{"compound": "Mg2B", "space_group": "R-3m, no. 166", "method": "DFT-PBEsol", "resistivity from phonons at 300 K (in the basal plane) [μΩ cm]": 5.779, "resistivity from phonons at 300 K (along c) [μΩ cm]": 10.18, "electron-phonon coupling constant λ": 0.300, "electrons' mean free path at 300 K [nm]": 19.44}
{"compound": "Y2SSe2", "space_group": "Immm", "system": "-1.5% biaxial strain in the (100) plane", "method": "WC", "energy relative to the unstrained cell [meV/atom]": 5.452, "mean in-plane stress, positive in tension [GPa]": -2.057}
{"compound": "TaV2MoO6", "space_group": "R3, no. 146", "method": "DFT (r2SCAN)", "remark": "doubtful", "hole mass (harmonic mean over directions) [m_e]": 4.300, "largest spin moment on one atom [μB]": 2.112}
{"compound": "Na2TaNbO6", "space_group": "Imm2, no. 44", "method": "HSE06+BSE", "binding energy of the lowest direct exciton [eV]": 0.420, "refractive index at 589 nm with excitons": 2.280}
{"compound": "Ba2IrCu", "space_group": "R3m, no. 160", "system": "-1.5% biaxial strain parallel to (0001)", "method": "DFT-PBEsol", "remark": "without LO-TO splitting", "top optical phonon [cm⁻¹]": 214}
{"compound": "LaYRu2Si2", "space_group": "P4mm, no. 99", "method": "DFT (r2SCAN)", "resistivity at 300 K [μΩ cm]": 79.2}
{"compound": "TiV5", "space_group": "C2/m, no. 12", "method": "OFR2", "computed band gap [eV]": 0.00}
{"compound": "chalcopyrite CuBS2", "system": "uniaxially strained by -1% along [110]", "method": "DFT (LDA)", "volume [Å³ per atom]": 13.4}
{"compound": "MgCdZn2O4", "space_group": "I-42m", "method": "DFT-PBEsol", "remark": "without LO-TO splitting", "top optical phonon [cm⁻¹]": 543}
{"compound": "CuSnS3", "space_group": "R-3, no. 148", "system": "-2.25% axial strain along [0001] at fixed cross-section", "method": "r2SCAN-L", "density of states within about 0.2 eV of the Fermi level [states/eV per atom]": 0.745}
{"compound": "Sr2AlNbO6", "space_group": "Fm-3m", "system": "+4.5% uniaxial strain along [111]", "method": "r2SCAN+D3(BJ)+SOC", "energy relative to the unstrained cell [meV/atom]": 21.98, "uniaxial stress, positive in tension [GPa]": 13.17}
{"compound": "PtCu2", "space_group": "Fm-3m", "method": "HSE12s", "remark": "without LO-TO splitting", "top optical phonon [cm⁻¹]": 186}
{"compound": "TlZnF3", "space_group": "Pm-3m, no. 221", "method": "PET-MAD-S 1.6 (machine-learned potential)", "longitudinal speed of sound in a polycrystal [km/s]": 3.997, "transverse speed of sound in a polycrystal [km/s]": 2.033, "elastic Debye temperature [K]": 281.8}
{"compound": "K2GeSnBi2", "space_group": "P3m1, no. 156", "method": "DFT-PBEsol", "density [g/cm³]": 5.350, "mean distance to the nearest neighbour [Å]": 3.103, "lattice constant a [Å]": 4.349, "lattice constant c [Å]": 13.03, "mean distance from the Ge site to its 3 nearest neighbours [Å]": 2.850}
{"compound": "MgGeN2", "space_group": "R3m, no. 160", "system": "uniaxially strained by +1% along [0001]", "method": "r2SCAN50", "computed band gap [eV]": 4.66, "measured": "MgGeN2 (Pna21): band gap 4.28 eV (film, optical transmittance)"}
{"compound": "VWCN", "space_group": "P3m1, no. 156", "system": "uniaxially strained by +0.8% along [11-20]", "method": "vdW-DF-cx", "density of states within about 0.2 eV of the Fermi level [states/eV per atom]": 0.224, "mean Fermi velocity [10⁵ m/s]": 2.692, "energy relative to the unstrained cell [meV/atom]": 1.056, "uniaxial stress, positive in tension [GPa]": 4.592}
{"compound": "KRbLaYTe2S2", "space_group": "P2/m, no. 10", "method": "DFT (LDA)", "volume [Å³ per atom]": 31.4}
{"compound": "CoCuAl4", "space_group": "R-3m, no. 166", "method": "hybrid DFT (HSE06)", "computed band gap [eV]": 0.00}
{"compound": "Cd2SSe", "space_group": "I41/amd", "system": "-0.75% biaxial strain in the (001) plane", "method": "hybrid DFT (HSE06)", "volume [Å³ per atom]": 21.4}
{"compound": "B2NP", "space_group": "Pmn2_1, no. 31", "system": "uniaxially strained by -1.5% along [010]", "method": "GFN1-xTB (tight binding)", "volume [Å³ per atom]": 8.7}
{"compound": "CdHg2Zn2O5", "space_group": "R3m, no. 160", "method": "DFT (r2SCAN)", "remark": "without LO-TO splitting", "top optical phonon [cm⁻¹]": 580}
{"compound": "Ba2LiCu", "space_group": "P4/mmm, no. 123", "method": "DFT (LDA)", "volume [Å³ per atom]": 32.2}
{"compound": "Ag2Cu3", "space_group": "R-3m, no. 166", "method": "DFT-PBEsol", "energy of formation [eV per atom]": 0.20}
{"compound": "AgIn2", "space_group": "Fm-3m, no. 225", "system": "constrained to the CuIn2 lattice", "method": "HSE12s", "computed band gap [eV]": 0.00, "measured": "unstrained AgIn2 (C16, I4/mcm): band gap 0 eV (a metal, no gap)"}